Simulation summary

Compound & Symmetry & Case & experiment & Method & Result \\
\hline
YSc3O6 & P21/m & at 300 K & - & r2SCAN & lattice thermal conductivity along the a axis 5.1 W m⁻¹ K⁻¹; b-axis lattice thermal conductivity 9.3 W m⁻¹ K⁻¹; κ$_{L}$,c 5.9 W m⁻¹ K⁻¹ \\
ordered Mg$_{0.125}$Zn$_{0.875}$O & P3m1 & at 300 K & - & r2SCAN & lattice thermal conductivity along the a axis 27 W m⁻¹ K⁻¹; b-axis lattice thermal conductivity 27 W m⁻¹ K⁻¹; κ$_{L}$,c 32 W m⁻¹ K⁻¹ \\
Al$_{5}$P$_{3}$Se$_{3}$ & Pmm2 & at 600 K & - & r2SCAN & lattice thermal conductivity along the a axis 11 W m⁻¹ K⁻¹; b-axis lattice thermal conductivity 4.5 W m⁻¹ K⁻¹; κ$_{L}$,c 5.5 W m⁻¹ K⁻¹ \\
zinc telluride & - & at 300 K & thermal conductivity 0.18 W/(cm K) (cubic, 300 K) & r2SCAN+rVV10 & phononic part of the thermal conductivity 21 W m⁻¹ K⁻¹; lattice thermal conductivity κ$_{l}$ in the absence of isotopic disorder 22 W m⁻¹ K⁻¹; phonon thermal conductivity for a grain size of 100 nm 6.9 W m⁻¹ K⁻¹; thermal diffusivity due to phonons 14 mm²/s; constant-volume heat capacity 1.42 MJ/(m³ K); heat-capacity-weighted phonon–phonon linewidth in per cent of frequency 1.1 \\
ErAgTe2 & P-421m & at 300 K & - & r2SCAN+rVV10 & lattice thermal conductivity along the a axis 1.3 W m⁻¹ K⁻¹; b-axis lattice thermal conductivity 1.3 W m⁻¹ K⁻¹; κ$_{L}$,c 1.2 W m⁻¹ K⁻¹ \\
ordered Sr$_{0.25}$Ca$_{0.75}$Te & Cmmm & at 300 K & - & r2SCAN+rVV10 & lattice thermal conductivity along the a axis 7.5 W m⁻¹ K⁻¹; b-axis lattice thermal conductivity 6.9 W m⁻¹ K⁻¹; κ$_{L}$,c 8.1 W m⁻¹ K⁻¹ \\
CaMgGe2O6 & C2/c & at 600 K & - & r2SCAN & phononic part of the thermal conductivity 3.1 W m⁻¹ K⁻¹; lattice thermal conductivity κ$_{l}$ in the absence of isotopic disorder 3.1 W m⁻¹ K⁻¹; phonon thermal conductivity for a grain size of 100 nm 2.6 W m⁻¹ K⁻¹; thermal diffusivity due to phonons 0.97 mm²/s; constant-volume heat capacity 3.18 MJ/(m³ K); heat-capacity-weighted phonon–phonon linewidth in per cent of frequency 3.8 \\
Ca$_{3}$GaP$_{3}$ & Cmce & at 300 K & - & r2SCAN & lattice thermal conductivity along the a axis 2.6 W m⁻¹ K⁻¹; b-axis lattice thermal conductivity 2.7 W m⁻¹ K⁻¹; κ$_{L}$,c 3.2 W m⁻¹ K⁻¹ \\
ErCu3Fe4O12 & Im-3 & at 300 K & - & r2SCAN+U & phononic part of the thermal conductivity 1.8 W m⁻¹ K⁻¹; lattice thermal conductivity κ$_{l}$ in the absence of isotopic disorder 1.9 W m⁻¹ K⁻¹; phonon thermal conductivity for a grain size of 100 nm 1.8 W m⁻¹ K⁻¹; thermal diffusivity due to phonons 0.57 mm²/s; constant-volume heat capacity 3.19 MJ/(m³ K); heat-capacity-weighted phonon–phonon linewidth in per cent of frequency 5.2 \\
Ba3GdInS6 & R-3c & at 300 K & - & r2SCAN+rVV10 & lattice thermal conductivity along the a axis 1.7 W m⁻¹ K⁻¹; b-axis lattice thermal conductivity 1.7 W m⁻¹ K⁻¹; κ$_{L}$,c 2.4 W m⁻¹ K⁻¹ \\
Cu$_{2}$InGaTe$_{4}$ & I-42m & at 300 K & - & r2SCAN+rVV10 & lattice thermal conductivity along the a axis 10 W m⁻¹ K⁻¹; b-axis lattice thermal conductivity 10 W m⁻¹ K⁻¹; κ$_{L}$,c 8.2 W m⁻¹ K⁻¹ \\
spinel magnesium cobaltite & - & at 300 K & - & r2SCAN+U & phononic part of the thermal conductivity 69 W m⁻¹ K⁻¹; lattice thermal conductivity κ$_{l}$ in the absence of isotopic disorder 70 W m⁻¹ K⁻¹; phonon thermal conductivity for a grain size of 100 nm 25 W m⁻¹ K⁻¹; thermal diffusivity due to phonons 23 mm²/s; constant-volume heat capacity 2.95 MJ/(m³ K); heat-capacity-weighted phonon–phonon linewidth in per cent of frequency 0.38 \\
eulytite (bismuth orthosilicate) & - & at 300 K & thermal conductivity 3.29 W/(m K) (single crystal, 298 K, thermal diffusivity and specific heat) & r2SCAN & phononic part of the thermal conductivity 2.5 W m⁻¹ K⁻¹; lattice thermal conductivity κ$_{l}$ in the absence of isotopic disorder 2.6 W m⁻¹ K⁻¹; phonon thermal conductivity for a grain size of 100 nm 1.6 W m⁻¹ K⁻¹; thermal diffusivity due to phonons 1.2 mm²/s; constant-volume heat capacity 2.09 MJ/(m³ K); heat-capacity-weighted phonon–phonon linewidth in per cent of frequency 2.4 \\
SrAcAl$_{3}$O$_{7}$ & Cmm2 & at 600 K & - & r2SCAN & phononic part of the thermal conductivity 2.2 W m⁻¹ K⁻¹; lattice thermal conductivity κ$_{l}$ in the absence of isotopic disorder 2.2 W m⁻¹ K⁻¹; phonon thermal conductivity for a grain size of 100 nm 1.9 W m⁻¹ K⁻¹; thermal diffusivity due to phonons 0.82 mm²/s; constant-volume heat capacity 2.68 MJ/(m³ K); heat-capacity-weighted phonon–phonon linewidth in per cent of frequency 4.0 \\
HgCdS2 & I-42d & at 300 K & - & r2SCAN+rVV10 & lattice thermal conductivity along the a axis 0.65 W m⁻¹ K⁻¹; b-axis lattice thermal conductivity 0.65 W m⁻¹ K⁻¹; κ$_{L}$,c 0.71 W m⁻¹ K⁻¹ \\
GaCrS$_{3}$ & Pnma & at 600 K & - & r2SCAN & lattice thermal conductivity along the a axis 4.1 W m⁻¹ K⁻¹; b-axis lattice thermal conductivity 15 W m⁻¹ K⁻¹; κ$_{L}$,c 4.8 W m⁻¹ K⁻¹ \\
Ba$_{2}$BiCmO$_{6}$ & P2$_{1}$/c & at 300 K & - & r2SCAN & lattice thermal conductivity along the a axis 1.7 W m⁻¹ K⁻¹; b-axis lattice thermal conductivity 1.7 W m⁻¹ K⁻¹; κ$_{L}$,c 1.4 W m⁻¹ K⁻¹ \\
BaGa2SiSe6 & P1 & at 300 K & - & r2SCAN+rVV10 & phononic part of the thermal conductivity 0.90 W m⁻¹ K⁻¹; lattice thermal conductivity κ$_{l}$ in the absence of isotopic disorder 0.93 W m⁻¹ K⁻¹; phonon thermal conductivity for a grain size of 100 nm 0.73 W m⁻¹ K⁻¹; thermal diffusivity due to phonons 0.61 mm²/s; constant-volume heat capacity 1.47 MJ/(m³ K); heat-capacity-weighted phonon–phonon linewidth in per cent of frequency 2.0 \\
α-dimagnesium tricarbide & - & at 600 K & - & r2SCAN & phononic part of the thermal conductivity 13 W m⁻¹ K⁻¹; lattice thermal conductivity κ$_{l}$ in the absence of isotopic disorder 13 W m⁻¹ K⁻¹; phonon thermal conductivity for a grain size of 100 nm 9.5 W m⁻¹ K⁻¹; thermal diffusivity due to phonons 4.6 mm²/s; constant-volume heat capacity 2.83 MJ/(m³ K); heat-capacity-weighted phonon–phonon linewidth in per cent of frequency 2.1 \\
monoclinic SnHgCu$_2$Te$_3$S & Cm, No. 8 & at a temperature of 300 K & - & r2SCAN+rVV10 & lattice thermal conductivity along the a axis 2.1 W m⁻¹ K⁻¹; b-axis lattice thermal conductivity 2.0 W m⁻¹ K⁻¹; κ$_{L}$,c 1.6 W m⁻¹ K⁻¹ \\
niobium(IV) oxide & I4$_{1}$/a & at 600 K & - & r2SCAN & phononic part of the thermal conductivity 4.5 W m⁻¹ K⁻¹; lattice thermal conductivity κ$_{l}$ in the absence of isotopic disorder 4.5 W m⁻¹ K⁻¹; phonon thermal conductivity for a grain size of 100 nm 3.6 W m⁻¹ K⁻¹; thermal diffusivity due to phonons 1.4 mm²/s; constant-volume heat capacity 3.28 MJ/(m³ K); heat-capacity-weighted phonon–phonon linewidth in per cent of frequency 4.2 \\
chromic sulfide & P-31c & at 300 K & Cr2S3 (phase not stated): thermal conductivity 2.43 W/(m K) & r2SCAN & phononic part of the thermal conductivity 14 W m⁻¹ K⁻¹; lattice thermal conductivity κ$_{l}$ in the absence of isotopic disorder 14 W m⁻¹ K⁻¹; phonon thermal conductivity for a grain size of 100 nm 7.4 W m⁻¹ K⁻¹; thermal diffusivity due to phonons 6.5 mm²/s; constant-volume heat capacity 2.10 MJ/(m³ K); heat-capacity-weighted phonon–phonon linewidth in per cent of frequency 0.54 \\
BiIn$_{2}$SbO$_{8}$ & Cmmm & at 600 K & - & r2SCAN & phononic part of the thermal conductivity 8.4 W m⁻¹ K⁻¹; lattice thermal conductivity κ$_{l}$ in the absence of isotopic disorder 8.4 W m⁻¹ K⁻¹; phonon thermal conductivity for a grain size of 100 nm 6.0 W m⁻¹ K⁻¹; thermal diffusivity due to phonons 2.8 mm²/s; constant-volume heat capacity 3.00 MJ/(m³ K); heat-capacity-weighted phonon–phonon linewidth in per cent of frequency 2.6 \\
Ba$_{2}$Mn$_{2}$As$_{2}$O & C2/m & at 600 K & - & r2SCAN & lattice thermal conductivity along the a axis 1.9 W m⁻¹ K⁻¹; b-axis lattice thermal conductivity 1.7 W m⁻¹ K⁻¹; κ$_{L}$,c 1.4 W m⁻¹ K⁻¹ \\